DFT results

monoclinic hafnium oxide (#14) / LDA (remark: doubtful: it includes the strain energy of another functional's geometry) / ΔHf: -3.9 eV atom⁻¹; vs lab value: formation enthalpy = -1145 kJ/mol (298 K, Barin thermochemical tables)
TaRuN (P4/nmm), (100) surface, 7.6 Å film / GGA-PBEsol / electronic density of states near the Fermi level (within about 0.2 eV): 0.504 states/eV per atom
rhombohedral FeNiSi4 (#166), (11-20) surface plane, slab thickness = 7.6 Å / LDA (remark: doubtful) / electronic density of states near the Fermi level (within about 0.2 eV): 0.613 states/eV per atom
tetragonal zirconia, (100) surface plane, slab thickness = 3.6 Å / HSE06@PBE / electron affinity (EA): 2.0 eV; vs lab value: ZrO2 (phase not stated): electron affinity = 2.5 eV
orthorhombic magnesium selenate (#63), substitutional vanadium on the Se site, sublattice concentration 1/6 / r²SCAN / net μ_spin per cell: 1 Bohr magnetons / largest local spin magnetic moment μ_spin: 0.217 Bohr magnetons
orthorhombic BaSiN2 (#64) / GGA-PBE / unit-cell parameter a: 5.657 Å / length of lattice vector b: 11.59 Å / c lattice constant: 7.652 Å / mass density: 5.120 g/cm^3 / average nearest-neighbor distance: 2.019 Å / shortest interatomic distance: 1.732 Å; vs lab value: a = 5.605, b = 11.361, c = 7.585 Å (150 K, X-ray diffraction, on the paper's own axes)
rhombohedral Zn3InGaO6 (#160) / r²SCAN / calculated width of the largest electronic gap close to EF: 1.556 eV / calculated electronic gap between occupied and empty levels: 1.556 eV; vs lab value: Zn3InGaO6 (amorphous): optical gap = 2.95 eV (298 K, nominal target composition, film Zn content differs, Tauc plot)
GaAl3As4 (P-3m1), Si substituting for Al (site 2 of 2), 1 in 12 / GGA-PBEsol / substitution energy: 0.8 eV
monoclinic InGa2N3 (#8), (010) surface plane, slab thickness = 10.0 Å / MACE-MPA-0+D3(BJ) (machine-learned potential) / surface energy γ: 1.7 J/m^2
triclinic SnGeSi8C10 (#1) / GGA-PBE / ΔHf: -0.1 eV atom⁻¹
ZrSnTe4, sheet / r2SCAN+D3(BJ) / work function Φ: 5.4 eV
RuAl2 (I4/mmm), neutral Ru vacancy, 27-atom cell, Ru-rich / r²SCAN / formation enthalpy: 3.2 eV
rhombohedral Ga2Al3As3Sb2 (#160), (11-20) surface plane, slab thickness = 6.2 Å / GGA-PBEsol / ionization potential (IP): 5.1 eV
monoclinic HfSeTe (#10) / PBE+D3(BJ) / ΔHf: -1.1 eV atom⁻¹
cubic BAs (F-43m), (110) surface, 10.1 Å film / GGA-PBEsol / surface energy γ: 1.7 J/m^2
tetragonal In2PAs (#122), (110) surface plane, slab thickness = 8.6 Å / GGA-PBE / electron affinity (EA): 4.1 eV
orthorhombic Hf2Zr3C2N3 (#71) / GGA-PBE (remark: doubtful: it includes the strain energy of another functional's geometry) / ΔHf: -1.6 eV atom⁻¹
BaHCl (P4/nmm), (100) surface, 10.9 Å film / revTPSS / ionization potential (IP): 4.7 eV
Al7P2As5 (R3m), Ge substituting for As (site 4 of 5), 1 in 15 / r2SCAN+rVV10 (remark: doubtful: the moment doesn't fit the electron count, so bands are partly filled on this k-mesh) / net μ_spin per cell: 0.556 Bohr magnetons / largest local spin magnetic moment μ_spin: 0.069 Bohr magnetons
monoclinic Hf2TiSi3O12 (#3) / MACE-MPA-0 (machine-learned potential) (remark: doubtful: the cell and its end members may not have kept one structure) / energy relative to the composition-weighted average of TiSiO4 and HfSiO4 in their P2 forms: -11.94 meV/atom
SnMgO2 (Aem2), sheet, 1 layer / rVV10 / ionization potential (IP): 5.3 eV
orthorhombic Si3C2Ge (#44), (100) surface plane, slab thickness = 9.6 Å / GGA-PBE / ionization potential (IP): 5.2 eV
hexagonal lithium borocarbide (#194), (11-20) surface plane, slab thickness = 4.1 Å / r²SCAN / electron affinity (EA): 3.4 eV
monoclinic Pb2Ge2TeSe3 (#8) / LDA / ΔHf: -0.3 eV atom⁻¹
orthorhombic CdHgS2 (#31), (100) surface plane, slab thickness = 8.3 Å / LDA (remark: doubtful: it includes the strain energy of another functional's geometry) / surface energy γ: 0.4 J/m^2
tetragonal NiAg3 (#123), (110) surface plane, slab thickness = 8.0 Å / GGA-PBEsol / work function Φ: 4.5 eV
trigonal WMo3S4Te4 (#156), substitutional Re on the Mo site (Re_{Mo}) (site 1 of 3), sublattice concentration 1/9 / rVV10 / substitution energy: 1.5 eV
trigonal V2S3Te (#156) / LDA / electronic density of states near the Fermi level (within about 0.4 eV): 0.732 states/eV per atom / spin polarisation near the Fermi level: -12.93 % / largest local spin magnetic moment μ_spin: 0.863 Bohr magnetons
cubic Zn3CdO4 (#215) / revPBE / harmonic average of the effective mass of holes over crystal directions: 0.230 m_e / energy relative to the composition-weighted average of ZnO and CdO in their F-43m forms: 21.58 meV/atom
trigonal Zn2STe (#156), (11-20) surface plane, slab thickness = 4.0 Å / PBEsol+D3(BJ) (remark: doubtful: it includes the strain energy of another functional's geometry) / surface energy γ: 0.5 J/m^2
orthorhombic GeSi3O8 (#65), neutral O interstitial (O_{i}), 24 atoms/cell / HSE06@PBE / calculated width of the largest electronic gap close to EF: 5.967 eV / calculated electronic gap between occupied and empty levels: 5.967 eV
SnPb2SiGe4 (I-4) / optB88-vdW (remark: doubtful: it includes the strain energy of another functional's geometry) / ΔHf: 0.2 eV atom⁻¹